Calculated properties

With r2SCAN+rVV10, we obtain for AgAlGeTe4 (space group #82) a theoretical band gap E_g of 0.7 eV. With HSE06, we obtain for ZnInPSe (space group #160) a theoretical band gap E_g of 1.8 eV. With G0W0 with spin-orbit coupling, we obtain for half-Heusler TaRuSb a theoretical band gap E_g of 0.9 eV. With r2SCAN+U+rVV10, we obtain for CaV3O8 (space group #12) a theoretical band gap E_g of 0.9 eV. Calculations on LiSiBO4 (space group #82) with GW (G₀W₀@r2SCAN) yield a theoretical band gap E_g of 10.3 eV. Calculations on Li2Cr2O7 (space group #15) with HSE06 yield a theoretical band gap E_g of 3.8 eV. Calculations on Y3Ga5O12 (space group #230) with G0W0 with spin-orbit coupling yield a theoretical band gap E_g of 6.0 eV. Experiment gives it a band gap of 6.6 eV (garnet, 298 K). With HSE06, we obtain for Ba2V2O7 (space group P-1) a theoretical band gap E_g of 5.2 eV. Experimentally, it has a band gap of 3.09 eV (powder, UV-visible absorption edge). With HSE06, we obtain for olivine-type LiScSiO4 a theoretical band gap E_g of 6.7 eV. Calculations on realgar (As4S4) (space group #14) with G0W0 with spin-orbit coupling yield a theoretical band gap E_g of 3.0 eV. In experiments on As4S4 (P21/c), the band gap is 2.5 eV (realgar). Calculations on C16H12N2ClF (space group #2) with HSE06+D3 yield a theoretical band gap E_g of 2.7 eV. Calculations on Sr3AlSb3 (space group #64) with r²SCAN yield a theoretical band gap E_g of 0.8 eV. Experiment gives Sr3AlSb3 (Cmce) a band gap of 0.7 eV.